First-principles data

Compound & Symmetry & Method & Volume [Å³ per atom] & experimental value \\
\hline
D022 TiAl$_3$ & - & PBEsol & 16 & - \\
Rb$_4$Ge(P$_2$S$_6$)$_2$ & C2/c, no. 15 & HSE06+D3 & 26 & volume = 27.35 Å³/atom (293 K, diffraction) \\
CdCl$_2$ & R$\bar{3}$m, no. 166 & BEEF-vdW & 27 & volume = 24.94 Å³/atom (diffraction) \\
Ag$_3$VO$_4$ & C2/c, no. 15 & PBE0 & 15 & volume = 14.58 Å³/atom (100 K, diffraction) \\
Mo2N & I41/amd & RPBE & 12 & volume = 11.76 Å³/atom (diffraction) \\
haydeeite (Cu$_3$Mg(OH)$_6$Cl$_2$) & - & BLYP & 12 & volume = 10.88 Å³/atom (293 K, diffraction) \\
marcasite-type OsSb$_2$ & - & vdW-DF-cx & 21 & volume = 21.24 Å³/atom (298 K, diffraction) \\
MgGa$_2$S$_4$ & C2/c, no. 15 & HSE06 & 21 & volume = 20.81 Å³/atom (diffraction) \\